First-principles data

PET-MAD, harmonic (on a structure that the potential relaxed and DFT didn't) gives strontium carbonate [R3m, rhombohedral] a lowest optical phonon at Γ (negative if imaginary) by a learned potential of 131 cm⁻¹, a highest phonon at Γ without the LO shift by a learned potential of 1411 cm⁻¹, a lowest phonon among the waves that double the cell (negative if imaginary) by a learned potential of 78 cm⁻¹, a most imaginary phonon (negative, or 0 if there is none) by a learned potential of 0 cm⁻¹, a top of the phonon spectrum by a learned potential of 1510 cm⁻¹ and a mean phonon frequency by a learned potential of 512 cm⁻¹. Experiment gives SrCO3 (Pnma) a highest zone-centre phonon of 1546 cm⁻¹ (298 K, Raman spectroscopy).
PET-MAD, harmonic, on a structure that the potential relaxed and DFT didn't predicts that BeSbF5 [P1, triclinic] has a lowest optical phonon at Γ (negative if imaginary) by a learned potential of 40 cm⁻¹, a highest phonon at Γ without the LO shift by a learned potential of 876 cm⁻¹, a lowest phonon among the waves that double the cell (negative if imaginary) by a learned potential of 19 cm⁻¹ and a top of the phonon spectrum by a learned potential of 928 cm⁻¹.